Experimentally, Ga2AlN3 (alloy, P63mc) has a band gap of 4.09 eV (film, photoluminescence peak). At the evGW@r2SCAN level, Ga2AlN3 (Imm2) shows a calculated minimum vertical band gap of 4.402 eV.
According to HSE06, PbZn6S6Se (R3m) has a calculated minimum vertical band gap of 1.693 eV and a directionally averaged hole effective mass (harmonic mean) of 0.416 mₑ.
According to HSE06, Mg2SnS3O (Cm) has a calculated minimum vertical band gap of 1.333 eV.
At the HSE06 level, Ra2SrBr6 (P-62m) (on the lattice of Ba2SrBr6) shows a calculated minimum vertical band gap of 4.807 eV.
At the LDA level, Ga2CuAgO4 (P-6m2) ((0001) in-plane biaxial strain of -3.6%) shows a calculated minimum vertical band gap of 1.342 eV.
At the HSE12s level, RhZrLiSi (F-43m) shows a calculated minimum vertical band gap of 2.543 eV.
At the HSE06 level, ordered PbZnSe0.5S0.5Te (Pm) shows a calculated minimum vertical band gap of 1.651 eV.
According to HSE06, bismuth oxyselenide (Immm) has a calculated minimum vertical band gap of 1.890 eV.
At the HSE06 level, CdSrF4 (I4_1/a) (with the lattice vectors of SrZnF4) shows a calculated minimum vertical band gap of 6.549 eV.
Measurements on unstrained TiS3 (P21/m) find a band gap of 0.9 eV (77 K, photocurrent spectroscopy). According to r2SCAN+rVV10, titanium trisulphide (Cmcm) ((010) in-plane biaxial strain of -1.5%) has a calculated minimum vertical band gap of 0.350 eV.
At the B3LYP level, Cu3K3As2 (R-3m) (with the lattice vectors of K3Cu3P2) shows a calculated minimum vertical band gap of 2.539 eV.
According to HSE06, ordered CsYS1.5Te0.5 (P3m1) ((0001) in-plane biaxial strain of -1.5%) has a calculated minimum vertical band gap of 2.252 eV.
According to HSE06, In2TlCsBr4 (P2/m) has a calculated minimum vertical band gap of 2.894 eV.
According to PBEsol, BSiSbN4 (R3) has a calculated minimum vertical band gap of 2.756 eV.
According to HSE06, CdZn4S4Te (R3m) has a calculated minimum vertical band gap of 1.055 eV and a directionally averaged hole effective mass (harmonic mean) of 0.321 mₑ.
According to HISS, Ba2O2Te (C2/m) has a calculated minimum vertical band gap of 2.611 eV, a directionally averaged hole effective mass (harmonic mean) of 0.605 mₑ, a Voigt–Reuss–Hill shear modulus of 18.24 GPa, a Hill-averaged Young's modulus of 48.30 GPa, a Poisson's ratio (Voigt–Reuss–Hill average) of 0.324 and a longitudinal sound speed in the polycrystalline material of 3.547 km s⁻¹.
According to B1WC, NaLuO2 (P63/mmc) has a calculated minimum vertical band gap of 5.035 eV.
As measured, SiO2 (P42/mnm) at ambient pressure has an optical gap of 8.75 eV (single crystal, 290 K, optical absorption threshold). According to HISS, silicon(IV) oxide (P2_1) (at a pressure of 8 GPa) has a calculated minimum vertical band gap of 8.978 eV.
According to rev-vdW-DF2, AlBP2 (P3m1) has a calculated minimum vertical band gap of 0.948 eV.
According to HSEsol, MgRaPH (P3m1) (under biaxial strain of +1% in the (0001) plane, other dimensions fixed) has a calculated minimum vertical band gap of 2.991 eV, an energy relative to the unstrained structure of 1.790 meV/atom and a mean in-plane normal stress in the tension-positive convention of 1.383 GPa.
In the lab, In0.6Al0.4P (alloy, P63mc) shows a band gap of 2.23 eV (nanostructure, 300 K, photoluminescence). According to DD-r2SCANH, ordered In0.6Al0.4P (R3m) has a calculated minimum vertical band gap of 2.262 eV.
According to r2SCAN, low-pressure magnesium boronitride ((0001) in-plane biaxial strain of -2%) has a calculated minimum vertical band gap of 2.060 eV.
Experimentally, GeBi2Te4 (R-3m) has a band gap of 0.19 eV (trigonal). According to SCAN+rVV10, GeBi2Te4 (R-3m) has a calculated minimum vertical band gap of 0.536 eV.
At the HSE06 level, VTlOBr3Cl (P1) shows a calculated minimum vertical band gap of 1.284 eV.